First-principles data

Co1 Ru1 in P63/mmc, no. 194 by BLYP -> elastic constant C13 130.4 GPa, elastic constant C33 390.0 GPa, elastic constant C44 95.74 GPa, largest local spin magnetic moment μ_spin 1.327 Bohr magnetons, Poisson's ratio (Hill) 0.294, polycrystalline longitudinal elastic wave velocity vl 5.976 km/s
Se2 Ta1 in P63/mmc, no. 194 by DFT (PBE) -> density of states N(E) averaged over approximately EF ± 0.2 eV 0.812 states/eV per atom
Ru1 Si2 in Fm-3m, no. 225, on the lattice of CoSi2 by DFT (PBE) -> density of states N(E) averaged over approximately EF ± 0.2 eV 0.606 states/eV per atom, Fermi-surface average of vF 6.407 10⁵ m/s
Ag1 Li1 O1 in F-43m, no. 216 by DFT (r2SCAN) (remark: without LO-TO splitting) -> highest Γ-point phonon frequency 253 cm-1
zincblende Si0.5Ge0.5 by r2SCAN+rVV10 -> E_f 0.01 eV atom⁻¹
Al2 C1 Te1 in R3m, no. 160 by SevenNet-l3i5 (machine-learned potential) (remark: without LO-TO splitting) -> highest Γ-point phonon frequency 623 cm-1
Al1 Bi2 Ni1 O6 in R3, no. 146 by PET-OMat-S (machine-learned potential) (remark: without LO-TO splitting) -> highest Γ-point phonon frequency 604 cm-1
Zr3TiSe8 in Pmm2 by DFT (PBEsol) -> computed electronic band gap 0.23 eV
Hf1 O4 Sn1 in P-421m, no. 113, +3% uniaxial strain along [110] by DFT (PBEsol) -> volume 12.6 Å³/atom
FeSi-type OsSi by MACE-MPA-0 (machine-learned potential) -> volume 13.5 Å³/atom [measured: volume 13.22 Å³/atom (diffraction)]
F8 Mn3 Pt1 in P-42m, no. 111 by DFT (r2SCAN) -> net spin moment 0.25 Bohr magnetons per atom
L12 Au3Pd by PET-OMAD-S (machine-learned potential) -> polycrystalline longitudinal elastic wave velocity vl 3.485 km/s, vt (polycrystal) 1.371 km/s, Debye temperature from elastic constants 182.7 K
Au1 Co5 Sn2 in Amm2, no. 38 by revTPSS (remark: doubtful: it includes the strain energy of another functional's geometry) -> E_f 0.07 eV atom⁻¹
Nb1 O2 in I41/amd, no. 141, -1.5% biaxial strain in the (001) plane by WC -> density of states N(E) averaged over approximately EF ± 0.2 eV 0.222 states/eV per atom
Al2 In1 N6 Sc3 in P31m, no. 157 by DFT (PBEsol) -> static εr 12.7
anti-CdCl2-type Cs2O in R-3m by DFT (LDA) (remark: doubtful: it includes the strain energy of another functional's geometry) -> E_f -1.29 eV atom⁻¹ [measured: formation enthalpy -345.9 kJ/mol (298 K, thermochemical tables)]
RbCs3BrICl2 in P4/mmm by DFT (PBEsol) -> volume 45.5 Å³/atom
La2Au4AgIn in R-3m by DFT (PBE) -> volume 23.7 Å³/atom
Ag1 Al1 Mn1 Pt1 in F-43m, no. 216 by r2SCAN+rVV10 -> net spin moment 1.04 Bohr magnetons per atom
β1-NiZn, +0.5% uniaxial strain along [110] by WC -> density of states N(E) averaged over approximately EF ± 0.2 eV 0.298 states/eV per atom, elastic strain energy 0.114 meV per atom, uniaxial stress (+ tensile, − compressive) 0.617 GPa
SrCaHf2O6 in P4/mmm, at 8 GPa by DFT (PBE) -> computed electronic band gap 3.93 eV
MnCoW2O8 in P2, -0.75% uniaxial strain along [001] by CHGNet 0.3.0 (machine-learned potential) -> elastic strain energy 0.246 meV per atom, uniaxial stress (+ tensile, − compressive) -0.864 GPa
Ge1 N2 Zr1 in P4/mmm, no. 123 by DFT (PBE) -> density of states N(E) averaged over approximately EF ± 0.2 eV 0.387 states/eV per atom, Fermi-surface average of vF 6.933 10⁵ m/s
stishovite (SiO2), +1.2% shear strain between [001] and [100] by HSE06@PBE -> computed electronic band gap 7.16 eV [measured: unstrained SiO2 (P42/mnm): optical gap 8.75 eV (single crystal, 290 K, optical absorption threshold)]